DFT results

According to PET-OMat-S (machine-learned potential), Sc2Ir2Zn (Immm) has a ΔHf of -0.79 eV/atom.
At the DFT-r2SCAN level, Co2B (I4/mcm) (at 5 GPa) shows a net magnetization of 0.88 μB/atom. Measurements on Co2B (I4/mcm) find a net moment of 0.54 μB/atom (at a low temperature, by magnetometry, on a single crystal).
At the PBEsol+D3(BJ) level, MgSnF6 (P312) shows a ΔHf of -2.94 eV/atom.
At the optB88-vdW level, MnIrZn4 (Immm) (remark: not the ground state) shows a DOS near EF (about ±0.2 eV) of 0.495 states/eV per atom, a spin polarization near the Fermi level of -43.42 % and a largest atomic spin magnetic moment of 3.464 μB.
At the PET-OMat-S (machine-learned potential) level, Hg3SeTe2 (I-4m2) shows a softest optical mode frequency at q = 0 (negative if unstable) of 24.64 cm⁻¹.
According to DFT-r2SCAN, BeZn3SeTe3 (Amm2) has a CBM effective mass of 0.15 m₀.
At the HISS level, Pd2Si (P-62m) (-3% biaxial strain in the (11-20) plane, other dimensions held) shows a computed band gap Eg of 0.00 eV. Measurements on unstrained Pd2Si (P-62m) find a band gap of 0 eV (a metal, no gap).
According to rVV10, C8H2I4O4 (C2/m) has a K0 of 14 GPa.
At the DFT-PBEsol level, B6PAs3Sb2 (P3m1) shows a softest optical mode frequency at q = 0 (negative if unstable) of 70.33 cm⁻¹.
According to optPBE-vdW, Mg4La4BiP3O2 (Amm2) has a ΔHf of -1.52 eV/atom.
According to DFT-PBEsol, Pd6Pt (C2/m) (remark: without LO-TO splitting) has a highest Γ-point phonon frequency of 215 cm⁻¹.
According to HLE17, Sr4AuZn3 (Pmm2) (-3% biaxial strain in the (001) plane) has a DOS near EF (about ±0.2 eV) of 0.757 states/eV per atom.
At the SCAN level, KCdCrBr6 (P312) (+0.5% biaxial strain in the (0001) plane) shows a largest atomic spin magnetic moment of 2.963 μB.
According to DFT-r2SCAN, Y3GaO6 (Cmc21) (+1% biaxial strain in the (001) plane) has a strain energy of 2.062 meV atom⁻¹ and a mean in-plane normal stress in the tension-positive convention of 2.705 GPa.
According to MN12-SX, SrAg2S2 (I41/amd) has a computed min. direct gap of 3.161 eV.
According to MACE-MPA-0 (machine-learned potential), NaSbS2 (C2/c) has a G_Hill of 14.48 GPa, a polycrystalline Young's modulus (Hill) of 35.64 GPa, a Poisson's ratio νH in the Hill approximation of 0.231, a longitudinal wave speed cL in a polycrystal of 3.457 km/s, an aggregate shear-wave velocity VS of 2.045 km/s and a ΘD (elastic) of 230.5 K.